When Ti2Ge3C5 (P3m1) is calculated with GLLB-SC (remark: doubtful), the electron effective mass is 1.13 m_0.
We ran r²SCAN on BeTe (F-43m) and found that its cell volume per atom is 22.7 Å3/atom.
When LuPtGe3 (I4mm) is calculated with LDA, the mean density of states in a window of roughly ±0.2 eV centred on EF is 0.306 states/eV per atom.
When PdNiCuGa (I-4m2) is calculated with MACE-MPA-0 (machine-learned potential), the softest optical mode frequency at q = 0 (negative if unstable) is 118.0 cm^-1.
We ran GGA-PBEsol on Ta2VC2Si (I4mm) and found that its cell volume per atom is 13.0 Å3/atom.
In the lab, unstrained BaSi2 (P-3m1) shows a volume of 25.20 Å³/atom (diffraction). We ran MACE-MPA-0 (machine-learned potential) on trigonal BaSi2 (-2.4% uniaxial strain along [11-20]) and found that its cell volume per atom is 25.5 Å3/atom.
When ZrV5Ga2N2 (Amm2) is calculated with r²SCAN, the enthalpy of formation is -0.78 eV per atom.
We ran r2SCAN+D3(BJ) on VBiO5 (C2/c) and found that its cell volume per atom is 15.4 Å3/atom.
We ran SevenNet-l3i5 (machine-learned potential) on CaIr2SiGe (I4mm) and found that its G_Hill is 50.05 GPa, its Young's modulus E in the Hill approximation is 132.4 GPa, its c11 is 221.8 GPa, its c12 is 110.1 GPa, its c13 is 81.37 GPa and its c33 is 157.7 GPa.
As measured, unstrained Ga2O3 (C2/m) has a volume of 10.44 Å³/atom (273 K, diffraction). When β-Ga2O3 (-1.6% uniaxial strain along [100]) is calculated with GFN1-xTB (tight binding), the cell volume per atom is 11.1 Å3/atom.
When RuNiP (F-43m) is calculated with HSE, the mean density of states in a window of roughly ±0.4 eV centred on EF is 0.408 states/eV per atom and the highest zone-center phonon frequency of the computed cell is 436.5 cm^-1.
When BaSr2NiO4 (C2/c) (at 7.5 GPa) is calculated with rev-vdW-DF2, the largest on-site spin moment is 1.238 μ_B.
We ran PET-OMat-S (machine-learned potential) on CrAs2 (P63/mmc) (remark: without LO-TO splitting) and found that its top zone-centre optical mode is 360 cm^-1.
When Sc4Co (P-1) is calculated with GGA-PBEsol, the mean density of states in a window of roughly ±0.4 eV centred on EF is 1.183 states/eV per atom.
We ran GGA-PBEsol on Rb3I2Cl (Cmcm) and found that its longitudinal wave velocity of the polycrystalline aggregate is 2.329 km/s, its S-wave velocity of the polycrystalline material is 1.256 km/s and its θD from the mean sound velocity is 118.4 K.
We ran r²SCAN on Nb3MoRu2 (Cmmm) (-1.5% biaxial strain in the (001) plane) and found that its maximum distance from Nb to its first-shell neighbors is 3.230 Å and its out-of-plane strain normal to (001) is 1.471 %.
We ran r2SCAN+rVV10 on MgCdHgSe3 (Imm2) and found that its computed minimum direct energy gap is 0.923 eV.
We ran GGA-PBEsol on Ir3RhP4S4 (R3) and found that its mh* (harmonic average over directions) is 0.506 m_0, its G_Hill is 129.6 GPa, its Young's modulus E in the Hill approximation is 321.4 GPa, its highest zone-center phonon frequency of the computed cell is 466.5 cm^-1, its ΔE_mix vs. P213 IrPS and P213 RhPS is -0.269 meV per atom and its Poisson's ratio (Voigt–Reuss–Hill average) is 0.240.
When TiF4 (Fdd2) is calculated with GGA-PBEsol, the softest optical mode frequency at q = 0 (negative if unstable) is 72.13 cm^-1, the average high-frequency dielectric constant is 2.592 and the n∞ (orientational average) is 1.610.
When MgIn2P2 (P6_3/mmc) is calculated with GGA-PBEsol, the mean density of states in a window of roughly ±0.2 eV centred on EF is 0.061 states/eV per atom, the G_Hill is 32.91 GPa, the Young's modulus E in the Hill approximation is 83.82 GPa, the c11 is 111.2 GPa, the c12 is 37.44 GPa and the c13 is 32.81 GPa.
When BeHg3S2Se2 (Fmm2) (+2% biaxial strain in the (001) plane) is calculated with r2SCANh, the computed energy band gap is 1.10 eV.
We ran LDA on Ba2AuP (Fm-3m) (remark: without LO-TO splitting) and found that its top zone-centre optical mode is 152 cm^-1.
We ran r²SCAN on MnGa2 (P6/mmm) and found that its enthalpy of formation is 0.00 eV per atom.
When Ga6NP2As3 (P3m1) is calculated with PET-OMat-S (machine-learned potential), the enthalpy of formation is -0.24 eV per atom.
We ran GGA-PBEsol on Ba2ZrSnO6 (P4/mmm) and found that its G_Hill is 96.89 GPa, its Young's modulus E in the Hill approximation is 241.3 GPa, its c11 is 301.7 GPa, its c12 is 83.06 GPa and its c13 is 85.77 GPa.
Measurements on unstrained MgTe (wurtzite, P63mc) find a = 4.54, c = 7.39 Å (298 K) and a density of 3.86 g/cm³ (calculated density). When wurtzite MgTe (P6_3mc) (-0.75% biaxial strain in the (0001) plane) is calculated with r²SCAN, the a-axis lattice constant is 4.539 Å, the lattice constant c is 7.495 Å, the volumetric mass density is 3.773 g/cc, the mean NN distance is 2.786 Å, the minimum first-shell distance around Te is 2.786 Å and the maximum distance from Te to its first-shell neighbors is 2.800 Å.
When BeMg3Se2Te2 (Pmm2) is calculated with HSE12s, the softest optical mode frequency at q = 0 (negative if unstable) is 43.61 cm^-1.
We ran HSE06+BSE on La2ScInO6 (R-3) (remark: doubtful) and found that its lowest direct exciton binding energy is 0.684 eV, its lowest optically allowed excitonic transition energy is 5.428 eV and its n_BSE(589 nm) is 2.105.
Measurements on NbNi (phase not stated) find a formation enthalpy of -45.2 kJ/mol, or -0.234 eV/atom. We ran HSE on NbNi (Pmma) and found that its enthalpy of formation is -0.07 eV per atom.
When PbCl4 (I-42m) (at 3 GPa) is calculated with sX-LDA, the computed energy band gap is 2.23 eV.
When K2HfI6 (R-3) is calculated with GGA-PBEsol, the computed minimum direct energy gap is 2.193 eV.
When Ti3WAl4 (C2) is calculated with MACE-MPA-0 (machine-learned potential), the enthalpy of formation is -0.28 eV per atom.